DFT results

r2SCAN predicts that a neutral Mg vacancy (VMg) (site 6 of 7) in Mg<sub>14</sub>SiBi in #38 (periodic cell with 32 atoms) has a density of states within about 0.4 eV of the Fermi level of 0.418 states/eV per atom.
PBEsol gives the (010) surface plane of SnGaCa<sub>2</sub> in #38 (9.1-Å-thick slab) a density of states within about 0.2 eV of the Fermi level of 0.447 states/eV per atom.
r2SCAN gives the (11-20) surface plane of Sn<sub>2</sub>Mg<sub>2</sub>As<sub>3</sub> in #160 (10.1-Å-thick slab) a work function of 4.24 eV.
MS2 predicts that an ultrathin sheet of BN in #187 (1-layer) has a mean electron effective mass of 0.95 m_e.
r2SCAN+D3(BJ) gives a Ge-for-P substitution (GeP) in Al<sub>2</sub>NP in #160 (1 in every 7 substituted) (remark: doubtful: it includes the strain energy of another functional's geometry) a substitution energy of 2.68 eV.
PET-OMAD-S+D3(BJ) (machine-learned potential) predicts that Sb<sub>2</sub>SeTe<sub>2</sub> in #160 has a volume of 27.8 Å³/atom. Experimentally, Sb2SeTe2 (R-3m) has a volume of 30.32 Å³/atom (302 K, diffraction).
PET-OMAD-S (machine-learned potential) predicts that Zn<sub>4</sub>CdS<sub>4</sub>Se in #160 has a bulk modulus of 68 GPa.
WC predicts that the (11-20) surface plane of Mg<sub>3</sub>HgS<sub>3</sub>Se in #156 (4.1-Å-thick slab) has an electron affinity of 3.21 eV.
PBEsol predicts that the (101) surface plane of FeMn in #123 (7.9-Å-thick slab) (remark: doubtful) has a work function of 5.11 eV.
PBEsol predicts that the (0001) surface plane of SnGe in #166 (21.5 Å thick hydrogen-passivated film) has a work function of 4.61 eV.
HSEsol predicts that GaInAlB<sub>3</sub>N<sub>3</sub>P<sub>3</sub> in #143 (remark: doubtful: it includes the strain energy of another functional's geometry) has an energy of mixing from Al2GaB3N3P3 and In2GaB3N3P3 in the P31m structure of -8.828 meV/atom.
MACE-MPA-0 (machine-learned potential) gives Mg3Sn in P63/mmc a lowest optical phonon at the zone centre (negative if imaginary) of 73.00 cm⁻¹.
PBE predicts that a sheet of Al3GaSe4 has a mean electron effective mass of 0.49 m_e.
RPBE gives the (010) surface of In2AlP3 in Imm2 (6.1 Å film) a calculated band gap of 0.69 eV.
optB88-vdW predicts that the (100) surface plane of LaSbTe in #129 (10.9-Å-thick slab) has a work function of 4.56 eV.
PET-OMat-S (machine-learned potential) gives a neutral Sn antisite on the Si site (SnSi) (4-fold site) in SnGe<sub>3</sub>Si<sub>2</sub>N<sub>8</sub> in #160 (28-atom simulation cell, with respect to the elemental phases) a formation energy of 2.18 eV.
PBEsol predicts that PtNi<sub>3</sub>As<sub>8</sub> in #148 has a calculated band gap of 0.00 eV.
rev-vdW-DF2 predicts that an ultrathin sheet of Pb<sub>3</sub>SnO<sub>4</sub> in #107 (1-layer) has a formation energy of -1.23 eV/atom.
PBE predicts that the (101) surface plane of Zr<sub>2</sub>Zn in #139 (9.5-Å-thick slab) has a surface energy of 1.68 J/m2.
PBEsol gives the (100) surface plane of MnMo in #65 (10.9-Å-thick slab) a net magnetic moment of 0.90 μB/atom.
r2SCAN predicts that the (010) surface of Pb4SnS3Te2 in I4mm (6.2 Å film) has a surface energy of 0.09 J/m2.
RPBE predicts that a Sn-for-Sb substitution (SnSb) (next to 1 Ga and 3 In) in GaInSb<sub>2</sub> in #156 (doped with 25% tin) has a calculated gap between filled and empty levels of 0.000 eV.
rev-vdW-DF2 gives a sheet of TaTi2Se6 in C2/m (2 layers) a work function of 5.21 eV.
PBE predicts that the (10-10) surface plane of PtNi in #166 (6.3-Å-thick slab) has a density of states within about 0.2 eV of the Fermi level of 1.681 states/eV per atom, a spin polarisation near the Fermi level of -54.60 % and a largest spin moment on one atom of 0.871 μB.